Mo3WSeSTe6 [Pm] by GW (G₀W₀@PBE) => calculated energy band gap 0.9 eV
SnCO4 [I-4], (100) surface, 4.8 Å film by GGA-PBE => calculated energy band gap 2.0 eV
Bi2In2Ca5Sr3 [Fmm2] by r²SCAN => calculated energy band gap 0.0 eV
Sn2SSe3 [Cm], sheet, 3 layers by HSE06@PBE => calculated energy band gap 1.4 eV
Cs2PtC2 [P-3m1], (11-20) surface, 8.6 Å film by PBE0@PBE => calculated energy band gap 2.1 eV
AlAuSe2 [Pmn21], two-dimensional (2D) nanosheet, 4 monolayers by GLLB-SC => calculated energy band gap 1.0 eV
Y2SSe2 [P-6m2], (11-20) surface, thickness t = 4.4 Å by HSE06@PBE => calculated energy band gap 2.0 eV
ordered Hf0.5Ti0.5O2 [P2/c], (0 0 1) surface, thickness t = 7.7 Å by GGA-PBEsol => calculated energy band gap 2.2 eV [experiment: Hf0.5Ti0.5O2 (orthorhombic, Pbcn): optical gap 3.42 eV (film, annealed, indirect allowed transition, XPS Hf:Ti 0.38:0.62, optical absorption)]
GeSb2Te4 [R3m], sheet, 1 layer by LDA => calculated energy band gap 0.2 eV
Ti2Sc2O7 [C2/m] by PBE0 => calculated energy band gap 6.1 eV
Y2AsPO8 [I-4m2] by HSE06@PBE => calculated energy band gap 6.0 eV
MoW2Si6, (001)-oriented slab, approximately 10 Å in thickness, {100}-oriented in the parent tetragonal frame, niobium in place of the outermost tungsten by GGA-PBEsol => calculated energy band gap 0.0 eV
α-gallium oxide [R-3c] by r²SCAN => calculated energy band gap 3.6 eV [experiment: band gap 5.1 eV (α, corundum)]
AlCo2Ir [Immm] by GGA-PBE => calculated energy band gap 0.0 eV
AuTeI [P21/c], (001) surface, 14.3 Å film by HSE06@PBE => calculated energy band gap 1.7 eV [experiment: bulk AuTeI (P21/c): optical gap 0.9 eV (approximate value, spectral reflectance)]
quaternary Heusler AlCoFeV, (1 1 0) surface, thickness t = 4.0 Å by r²SCAN (remark: doubtful) => calculated energy band gap 0.0 eV
ordered InAs0.5Sb0.5 [P3m1], (11-20) surface, thickness t = 6.8 Å by GGA-PBE => calculated energy band gap 0.8 eV [experiment: InAs0.5Sb0.5 (alloy, zinc blende, F-43m): band gap 0.11 eV (film, 5 K, magneto-infrared transmission)]
ε-indium monoselenide [P-6m2], two-dimensional (2D) nanosheet, 3 monolayers by r²SCAN => calculated energy band gap 1.2 eV [experiment: InSe (P-6m2): optical gap 1.9 eV (film, 2 layers, 300 K, photoluminescence)]
GeSiCSn [R3m], (11-20) surface, 3.7 Å film by GGA-PBEsol => calculated energy band gap 0.8 eV
Cd2SnO4 [Pbam] by HSE06@PBE => calculated energy band gap 2.0 eV
Hf3N2O3 [Cmcm] by GGA-PBEsol => calculated energy band gap 3.2 eV
monoclinic zirconia [P21/c], (0 1 0) surface, thickness t = 5.2 Å by HSE06 (remark: doubtful: the cell's symmetry or starting geometry may have kept it from a lower structure) => calculated energy band gap 3.3 eV [experiment: bulk ZrO2 (P21/c): band gap 5.5 eV]
chromium monoboride, (001)-oriented slab, thickness ≈ 9 Å, Nb substituted for the outermost Cr by optB86b-vdW => calculated energy band gap 0.0 eV
titanium dioxide [P6222] by revPBE => calculated energy band gap 3.4 eV [experiment: TiO2 (anatase, I41/amd): band gap 3.2 eV (bulk value)]
ZnCdSSe [P3m1] by HSE06@PBE => calculated energy band gap 1.4 eV [experiment: Cd0.5Zn0.5S0.5Se0.5 (wurtzite, P63mc): band gap 2.45 eV (film, 300 K, optical transmission)]
orthorhombic lithium thiogallate, (0 1 0) surface, thickness t = 3.9 Å by LDA => calculated energy band gap 3.0 eV [experiment: LiGaS2 (Pna21): optical gap 4.02 eV (at 80 K, from a Tauc plot of absorption, on a single crystal)]
ordered Hf0.5Zr0.5Al3 [I4mm], (1 0 0) surface, thickness t = 6.0 Å by GGA-PBE => calculated energy band gap 0.0 eV
epsilon-lutetium sulfide, (0001) surface, thickness t = 6.0 Å by GGA-PBE => calculated energy band gap 1.7 eV [experiment: bulk Lu2S3 (corundum, R-3c): band gap 3.18 eV]
AlGa5PAs2Sb3 [Pm] by GGA-PBE => calculated energy band gap 0.0 eV
brucite MgH2O2 [P-3m1] by PBE+D3 => calculated energy band gap 4.5 eV
ScYLa2Be4O10 [P1] by GGA-PBE => calculated energy band gap 4.3 eV
BP [P63/mmc], sheet, 2 layers by rev-vdW-DF2 => calculated energy band gap 0.4 eV [experiment: bulk BP (F-43m): band gap 2.1 eV]